{"compound": "Ba₂TlReO₆", "space_group": "Fm3̄m", "method": "SevenNet-0 (machine-learned potential)", "remark": "without LO-TO splitting", "highest optical phonon frequency at Γ [cm-1]": 722}
{"compound": "LaYAl₂O₆", "space_group": "P4/mmm", "system": "uniaxial strain ∥ [001]: -1.6%", "method": "SevenNet-l3i5 (machine-learned potential)", "remark": "without LO-TO splitting", "highest optical phonon frequency at Γ [cm-1]": 737}
{"compound": "Ga2PAs", "space_group": "R3m", "system": "on the lattice of In2PAs", "method": "r2SCAN+D4", "remark": "without LO-TO splitting", "highest optical phonon frequency at Γ [cm-1]": 271}
{"compound": "ordered TaAs₁.₅P₀.₅", "space_group": "Cm", "system": "uniaxial strain ∥ [001]: +2%", "method": "PBEsol", "remark": "without LO-TO splitting", "highest optical phonon frequency at Γ [cm-1]": 341}
{"compound": "ScInGa2O6", "space_group": "R3", "system": "+2.4% biaxial strain in the (0001) plane", "method": "PBE", "remark": "without LO-TO splitting", "highest optical phonon frequency at Γ [cm-1]": 588}
{"compound": "KNaGeF6", "space_group": "F-43m", "method": "SCAN", "remark": "without LO-TO splitting", "highest optical phonon frequency at Γ [cm-1]": 636}
{"compound": "LiScCoH₅", "space_group": "P4/nmm", "method": "PBE", "remark": "without LO-TO splitting", "highest optical phonon frequency at Γ [cm-1]": 1816}
{"compound": "NbWSe₄", "space_group": "P6̄m2", "system": "(0001) biaxial strain, ε = -1.2%", "method": "GFN1-xTB (tight binding)", "remark": "without LO-TO splitting", "highest optical phonon frequency at Γ [cm-1]": 301}
{"compound": "ordered Sn₀.₂₅Si₀.₂₅Ge₀.₅", "space_group": "P3m1", "system": "uniaxial strain ∥ [112̄0]: -2.4%", "method": "PBE", "remark": "without LO-TO splitting", "highest optical phonon frequency at Γ [cm-1]": 365}
{"compound": "B20 CoSi", "space_group": "P213", "method": "PBEsol", "remark": "without LO-TO splitting", "highest optical phonon frequency at Γ [cm-1]": 441, "experiment": "highest zone-centre phonon 420 cm⁻¹ (single crystal, infrared reflectivity)"}
{"compound": "ordered CdSe₀.₅Te₀.₅", "space_group": "P3m1", "method": "PET-OMAD-S (machine-learned potential)", "remark": "without LO-TO splitting", "highest optical phonon frequency at Γ [cm-1]": 173}
{"compound": "PbSi₇", "space_group": "Amm2", "method": "PBEsol", "remark": "without LO-TO splitting", "highest optical phonon frequency at Γ [cm-1]": 485}